Formula & Symmetry & Case & Method & Remark & Result & measured \\
\hline
Nb$_{2}$BiK$_{3}$O$_{9}$ & P4mm & biaxial ε$_{∥}$ = +1.2%, (001) plane & PBE & - & lattice constant a 4.150 Å; lattice constant c 12.31 Å; density 5.139 g/cm³; mean distance to the nearest neighbour 2.198 Å; shortest distance from Nb to its first shell of neighbours 1.938 Å; longest distance from Nb to its first shell of neighbours 2.075 Å & - \\
Hf$_{2}$CuLaO$_{6}$ & P4/mmm & constrained to the LaCuTi$_{2}$O$_{6}$ lattice & PBEsol & doubtful & hole mass (harmonic mean over directions) 2.620 m_e & - \\
MoSe2 & - & sheet, on the lattice of MoS2 & PBEsol & - & ionization potential 5.20 eV & - \\
CdCa$_{2}$Ge & Fmmm & - & SevenNet-l3i5 (machine-learned potential) & - & formation energy -0.47 eV/atom & - \\
SnZrPb$_{2}$O$_{6}$ & Pmm2 & uniaxial strain ∥ [100]: +0.75% & PBE & doubtful & hole mass (harmonic mean over directions) 1.745 m_e & - \\
Mg$_{2}$GeSiN$_{4}$ & Pc & uniaxial strain ∥ [010]: +1.5% & PBE & - & hole mass (harmonic mean over directions) 1.701 m_e; energy relative to the unstrained cell 1.764 meV/atom; uniaxial stress, positive in tension 3.392 GPa & - \\
LiBiO3 & R-3 & - & PBEsol & without LO-TO splitting & highest zone-center phonon 542 cm-1 & - \\
TaHfC & R3m & - & SevenNet-0 (machine-learned potential) & - & volume 15.1 Å³/atom & - \\
Al$_{4}$GaP$_{4}$As & R3m & pressurized to 8 GPa & LDA & - & volume 18.8 Å³/atom & - \\
FeOsSb$_{3}$As & Pm & - & r2SCAN & doubtful: it includes the strain energy of another functional's geometry & formation energy 0.00 eV/atom & - \\
NiAl$_{3}$N & Pm-3m & constrained to the Fe$_{3}$NiN lattice & LDA & - & magnetic moment 0.00 μB/atom & - \\
In$_{7}$Au$_{4}$Sb & Amm2 & uniaxial strain ∥ [010]: -3% & PBEsol & - & energy relative to the unstrained cell 4.673 meV/atom; uniaxial stress, positive in tension -1.932 GPa & - \\
GaIn$_{4}$As$_{2}$Sb$_{3}$ & Cm & - & PBEsol & - & volume 30.8 Å³/atom & - \\
monoclinic lanthanum borate & - & uniaxial strain ∥ [001]: +1% & PBE & - & lattice constant a 4.180 Å; lattice constant b 5.128 Å; lattice constant c 6.493 Å; density 4.982 g/cm³; mean distance to the nearest neighbour 1.588 Å; shortest distance from O to its first shell of neighbours 1.381 Å & LaBO3 (P21/m): a = 6.348, b = 5.084, c = 4.186 Å (diffraction, on the paper's own axes); unstrained LaBO3 (high-temperature monoclinic, P21/m): density = 5.12 g/cm³ (X-ray density) \\
MoTaSe$_{3}$Te & - & two-dimensional structure, -1% in-plane biaxial strain & PET-OMat-S (machine-learned potential) & - & energy relative to the unstrained cell 1.933 meV/atom; mean in-plane stress, positive in tension -0.895 N/m & - \\
VNbO4 & P21 & no spin & r2SCAN & doubtful: it includes the strain energy of another functional's geometry & energy relative to the ferromagnetic start 825.0 meV per V atom & - \\
W$_{3}$Ge$_{2}$Si$_{4}$ & I4/mmm & biaxial ε$_{∥}$ = +1.5%, (001) plane & LDA & - & density of states within about 0.2 eV of the Fermi level 0.141 states/eV per atom & - \\
iridium (Ir) & - & - & BLYP & - & density of states within about 0.2 eV of the Fermi level 1.043 states/eV per atom; mean Fermi velocity 7.237 10⁵ m/s; shear modulus (Hill average) 182.8 GPa; Young's modulus (Hill average) 455.3 GPa; elastic constant C11 498.2 GPa; elastic constant C12 198.4 GPa & shear modulus = 210 GPa (fcc), Young's modulus = 530 GPa (fcc, 298 K, annealed), C11 = 600 GPa (fcc, single crystal, 298 K), C12 = 242 GPa (single crystal, 300 K) \\
TaGaCaSrO$_{6}$ & I-4 & biaxial ε$_{∥}$ = +3.6%, (001) plane & r2SCAN & - & lattice constant a 5.695 Å; lattice constant c 7.723 Å; density 6.290 g/cm³; mean distance to the nearest neighbour 2.083 Å; shortest distance from O to its first shell of neighbours 1.902 Å; longest distance from O to its first shell of neighbours 2.073 Å & - \\
molybdenum ditelluride (MoTe$_{2}$) & - & two-dimensional structure & RPBE & - & electron affinity 3.74 eV & - \\
AuCu3-type In$_{3}$Y & Pm-3m & - & PBE & doubtful & mean Fermi velocity 6.619 10⁵ m/s & - \\
In2GaAlSe6 & Cm & - & PBEsol & - & mean distance from the Se site to its first shell of neighbours 2.581 Å & - \\
ScSi$_{2}$TaO$_{8}$ & I-4m2 & biaxial ε$_{∥}$ = +0.75%, (110) plane & PBEsol & - & lowest optical phonon at the zone centre (negative if imaginary) 137.7 cm⁻¹; mean electronic relative permittivity 4.410; long-wavelength refractive index (mean over directions) 2.100 & - \\
CdMgSTe & R3m & +1% biaxial strain in the (10-10) plane & PBE & - & lowest optical phonon at the zone centre (negative if imaginary) 54.05 cm⁻¹ & - \\